Simulation summary

Formula & Space group & System & Functional & Calculated bandgap energy [eV] & measured \\
\hline
Ba1 S1 Sb2 Ti2 & P4/mmm & - & WC & 0.00 & - \\
indium(III) nitride (InN) & - & -2.25% biaxial strain in the (11-20) plane, other dimensions held & DFT (PBE) & 0.00 & unstrained InN (P63mc): band gap 0.7 eV (300 K, direct) \\
manganese distannide (MnSn$_{2}$) & I4/mcm & -1% uniaxial strain along [100] & DFT (PBE) & 0.00 & - \\
dolomite CaMgC$_{2}$O$_{6}$ & R$\bar{3}$ & - & B3LYP & 7.42 & - \\
2H-indium(III) arsenide & - & -3% biaxial strain in the (0001) plane, other dimensions held & hybrid DFT (HSE06) & 0.72 & InAs (wurtzite, P63mc): band gap 0.44 eV (nanostructure, 300 K, polarized photocurrent spectroscopy) \\
Hg2Cd2O3S & P4/mmm & - & DFT (PBEsol) & 0.00 & - \\
lead metagermanate (PbGeO$_{3}$) & Pm$\bar{3}$m & - & PBEsol+D3 & 0.00 & PbGeO3 (phase not stated): optical gap 3.94 eV (powder, nanostructure, flower-like microstructures of nanorods 100-300 nm wide, optical absorption edge) \\
Si4Ge3C & Pm & - & DFT (r2SCAN) & 0.00 & - \\
Ge1 Mg2 O6 Ti1 & R3 & on the lattice of Mg2SnGeO6 & hybrid DFT (HSE06) & 4.59 & - \\
zinc blende Si$_{0.5}$Ge$_{0.5}$ & - & - & optB88-vdW & 0.72 & Si0.5Ge0.5 (alloy, amorphous): optical gap 1.43 eV (film, hydrogenated a-Si,Ge:H, about 50 at.% Ge, magnetron sputtered, Tauc plot) \\
ordered W$_{0.5}$Mo$_{0.5}$O$_{3}$ & P4mm & at 6 GPa & PBE0@PBE & 2.43 & - \\
ordered Sn$_{0.125}$Si$_{0.875}$C & P3m1 & - & DFT (PBEsol) & 0.74 & - \\
ordered KCl$_{0.5}$Br$_{0.5}$ & R$\bar{3}$m & +1% biaxial strain in the (0001) plane & HSE06@PBE & 5.71 & - \\
ordered HfGe$_{0.5}$Si$_{0.5}$O$_{4}$ & Pm & +4.5% shear strain between [001] and [010] & WC & 2.40 & - \\
Ag1 Co1 Zn2 & P4/mmm & -1% biaxial strain in the (001) plane & DFT (PBE) & 0.00 & - \\
ordered Sc$_{0.5}$In$_{0.5}$N & R$\bar{3}$m & -1% biaxial strain in the (0001) plane & DFT (r2SCAN) & 1.35 & - \\
VMoC2 & R-3m & at 9 GPa & DFT (PBE) & 0.00 & - \\
B1 C2 P1 & P222$_{1}$ & -2.4% uniaxial strain along [100] & PBE0@PBE & 2.43 & - \\
ordered Ba$_{0.5}$Ca$_{0.5}$Pd$_{2}$As$_{2}$ & I4/mmm & - & MS2 & 0.00 & - \\
Ba4 Cl3 Cu2 P3 & C2/m & - & DFT (PBEsol) & 0.30 & - \\
In2AlGaO6 & R3 & +2.4% biaxial strain in the (0001) plane, other dimensions held & DFT (PBE) & 1.45 & - \\
LMP (LiMnPO$_{4}$) & I$\bar{4}$ & - & r2SCAN0 & 6.03 & - \\
Cl6 Cs2 Li1 Lu1 & R$\bar{3}$m & - & hybrid DFT (HSE06) & 6.81 & - \\
CdZn2O3 & Cm & +0.75% shear strain between [100] and [010] & DFT (r2SCAN) & 0.66 & - \\